Simulation summary

We ran r2SCAN on the (10-12) surface plane of Ca5CuPb3 intermetallic in P63/mcm, #193 and found that its work function Φ is 3.2 eV.

When the (10-10) surface plane of yuanjiangite (SnAu) is calculated with r2SCAN, the work function Φ is 4.3 eV.

We ran PBEsol on the (11-1) surface of Sr5Hg2 in C2/c and found that its work function Φ is 2.6 eV.

When the (011) surface plane of yttrium platinum carbide Y6Pt2C in P21/c, #14 is calculated with r2SCAN, the work function Φ is 3.3 eV.

We ran r²SCAN+rVV10 on the (001) surface plane of potassium iridium silicide KIrSi in P4/nmm, #129 and found that its work function Φ is 1.9 eV.

When the (103) surface of V5Ru2Os in I4/mmm is calculated with r²SCAN+rVV10, the work function Φ is 4.0 eV.

When the (010) surface of Au4Pb3 in Cmcm is calculated with r2SCAN, the work function Φ is 4.0 eV.

We ran r2SCAN on the (103) surface plane of barium palladium antimonide BaPd2Sb2 in P4/nmm, #129 and found that its work function Φ is 3.7 eV.

When the (10-10) surface plane of NiAs-type scandium monotelluride in P63/mmc, #194 is calculated with r²SCAN+rVV10, the work function Φ is 3.8 eV.

When the (211) surface plane of MoBe intermetallic in Pm-3m, #221 is calculated with r2SCAN, the work function Φ is 3.8 eV.

We ran r²SCAN+D4 on the (010) surface plane of TiAsTe in Immm, #71 and found that its work function Φ is 5.0 eV.

When the (221) surface plane of NaIn2Ga intermetallic in P4/mmm, #123 is calculated with PBEsol, the work function Φ is 3.4 eV.

When the (100) surface plane of Y2B4C in Pbam, #55 is calculated with r2SCAN, the work function Φ is 3.2 eV.

We ran r2SCAN on the (130) surface plane of CrB-type vanadium monoboride and found that its work function Φ is 4.7 eV.

When the (131) surface plane of Sc6GeSe5 in C2/m, #12 is calculated with PBEsol, the work function Φ is 3.3 eV.

We ran r2SCAN on the (101) surface of La3Si2O in C2/c and found that its work function Φ is 3.0 eV.

We ran r2SCAN on the (010) surface plane of SrMg4Ga2 intermetallic in Cmmm, #65 and found that its work function Φ is 3.5 eV.

When the (211) surface of Th3Si2 in P4/mbm is calculated with r2SCAN, the work function Φ is 3.2 eV.

We ran r2SCAN on the (001) surface plane of potassium niobium oxide KNb4O6 in P4/mmm, #123 and found that its work function Φ is 2.0 eV.

When the (023) surface of Ba4BiS2 in Cmcm is calculated with r2SCAN, the work function Φ is 2.1 eV.

When the (130) surface plane of titanium tin oxide Ti3SnO in Cmcm, #63 is calculated with r2SCAN, the work function Φ is 3.9 eV.

When the (201) surface plane of cementite-type triiron boride is calculated with r2SCAN, the work function Φ is 4.6 eV.

In experiments on Y (P63/mmc), the work function is 3.1 eV (photoelectric measurement). We ran r2SCAN on the (311) surface plane of fcc yttrium and found that its work function Φ is 3.0 eV.

When the (100) surface plane of strontium platinum silicide SrPtSi in P213, #198 is calculated with r2SCAN, the work function Φ is 3.3 eV.